Computed values

| compound | symmetry | theory | bulk modulus B [GPa] | expt. |
|---|---|---|---|---|
| Co8Ge | R-3 | DFT (r2SCAN) | 189 | - |
| Co2AlSi2 | P3m1 | DFT (r2SCAN) | 199 | - |
| MgW2CN2 | P63/mmc | DFT (r2SCAN) | 314 | - |
| Na10Ni7Al12O36 | C2/m | DFT (r2SCAN) | 125 | - |
| Ti3MnFe4Co4AlSi3 | Fm-3m | DFT (r2SCAN) | 222 | - |
| TlBi2AsTe2 | P-3m1 | r2SCAN+rVV10 | 44 | - |
| LiNbO3-type NiTiO3 | - | r2SCAN+U | 198 | - |
| CsRb2As | Fm-3m | DFT (r2SCAN) | 15 | - |
| VMn6C3 | P63mc | DFT (r2SCAN) | 141 | - |
| InSe | P42/m | r2SCAN+rVV10 | 12 | InSe (3-layer polytype, R3m): bulk modulus = 35 GPa (ultrasonic measurement) |
| tetragonal LiBO2 | - | DFT (r2SCAN) | 172 | - |
| SrYCuFeO5 | P4mm | r2SCAN+U | 130 | - |
| Ac2FeAlO6 | P4/mbm | r2SCAN+U | 188 | - |
| Re(NH3)2O(OH)2·2H2O | C2 | r2SCAN+rVV10 | 46 | - |
| PaZr3Re6Os2 | P3m1 | DFT (r2SCAN) | 259 | - |
| Fe3RhO6 | Cm | r2SCAN+U | 164 | - |
| Mn2Re4O16(O2)·12H2O | P-1 | r2SCAN+rVV10 | 18 | - |
| P3N5 | P21/c | DFT (r2SCAN) | 80 | P3N5 (Imm2): bulk modulus = 130.3 GPa (powder, high-pressure XRD) |
| K2Cd4MnO4(ClO4)(OH)8 | P-1 | DFT (r2SCAN) | 31 | - |
| Pb2TiVO6 | I4mm | r2SCAN+rVV10 | 72 | - |
| BaCu2O3 | I41/amd | r2SCAN+U | 106 | - |
| Al2AsP | P-4m2 | DFT (r2SCAN) | 83 | - |
| Sc2CdGa | Fm-3m | DFT (r2SCAN) | 80 | - |
| Li4Ni2Fe3CrO10 | P-1 | r2SCAN+U | 155 | - |
| Mo6Fe5BeB6 | P21/m | DFT (r2SCAN) | 262 | - |
| CaAl2P2Te | R3m | DFT (r2SCAN) | 65 | - |
| MgW2O6 | Pbcn | r2SCAN+U | 171 | - |
| Ni5Si3 | P63/mcm | DFT (r2SCAN) | 188 | - |
| Fe3(PO4)(OH)6·3H2O | C2 | r2SCAN+U+rVV10 | 71 | - |
| Mg11Mn7Fe2GaRhTiGe7O40 | R3m | r2SCAN+U | 176 | - |
| MnGaAl2As4 | I-42m | DFT (r2SCAN) | 68 | - |
| SrMn2Co2Ge3 | P4mm | DFT (r2SCAN) | 77 | - |